* C2H6Zn (space group No. 14), at 2 gigapascals: HSE06+D3 (remark: doubtful: two programs disagree under rVV10) b-axis lattice constant 6.599 angstrom [experiment: C2H6Zn (P21/c): b = 7.497 Å (single crystal, 150 K, single-crystal X-ray diffraction, on the paper's own axes)]